DFT results

* orthorhombic La$_{3}$RuAl (space group Fmmm, No. 69): DFT (PBEsol) volume 25.9 Å³/atom
* tetragonal Ti$_{2}$MoGe$_{2}$ (space group P4/mbm, No. 127): rMS-RPBEl volume 15.6 Å³/atom
* cubic Ta$_{2}$MoOs (space group Fm$\bar{3}$m, No. 225), (111)-plane biaxial strain: +1.5%: r2SCAN meta-GGA volume 16.5 Å³/atom
* monoclinic HfZrTa$_{4}$Mo$_{2}$C$_{6}$ (space group Pm, No. 6): HSE06 hybrid DFT volume 12.3 Å³/atom
* triclinic C$_{20}$H$_{20}$F$_{6}$O$_{4}$PS$_{12}$ (space group P$\bar{1}$, No. 2), at a pressure of 0.5 GPa: r²SCAN+D3(BJ) volume 11.3 Å³/atom; vs measured: C20H20F6O4PS12 (P-1) at ambient pressure: volume 12.20 Å³/atom (293 K, diffraction)
* tetragonal Zr$_{2}$IrNi$_{3}$Si$_{4}$ (space group P$\bar{4}$m2, No. 115), (001)-plane biaxial strain: -0.5%: r2SCAN meta-GGA volume 13.9 Å³/atom
* tetragonal Sr$_{2}$RuMnO$_{6}$ (space group P4/mbm, No. 127): r2SCAN meta-GGA volume 11.8 Å³/atom
* Zr2CrAu (space group P4/mmm): MACE-MPA-0 (machine-learned potential) volume 18.6 Å³/atom